First-principles data

Compound & Space group & Case & expt. & Functional & Result \\
\hline
Hg5S4Te & R3m & - & - & MACE-MPA-0+D3(BJ) (machine-learned potential) & volume per atom 27.8 Å3/atom \\
Na$_2$LiN$_9$ & C2/m & - & - & GGA-PBEsol & hole effective mass (harmonic mean over directions) 2.234 m0; frequency of the highest optical mode at Γ in the computed cell 2183 cm⁻¹; E$_{mix}$ (ref. LiN$_3$ and NaN$_3$, both C2/m) 7.727 meV/atom \\
delta-AuSn & P63/mmc & - & volume 22.35 Å³/atom (diffraction) & HISS & volume per atom 22.7 Å3/atom \\
CaCd$_3$ & Pm-3m & - & - & PET-OMat-S (machine-learned potential) & volume per atom 25.7 Å3/atom \\
LaNiZnGa & R3m & - & - & GGA-PBEsol & intrinsic resistivity at 300 K 76.6 μΩ-cm \\
Sn$_2$PtS$_3$Se$_3$ & Cm & -1% (001) biaxial strain & - & HSE06 & calculated minimum direct band gap 1.849 eV \\
MnFeAl2 & P4/mmm & +2% biaxial strain in the (100) plane & - & GGA-PBEsol & mean density of states in a window of roughly ±0.2 eV centred on E$_F$ 0.849 states/eV per atom; average Fermi velocity 2.491 10⁵ m/s; degree of spin polarisation around E$_F$ -58.24 %; largest atomic spin magnetic moment 2.237 μB; energy difference ΔE with respect to the unstrained lattice 8.578 meV/atom; avg. in-plane stress (+ = tension) 5.349 GPa \\
MgCdSnS$_3$ & P3m1 & +1% (11-20) biaxial strain & - & LDA & volume per atom 20.4 Å3/atom \\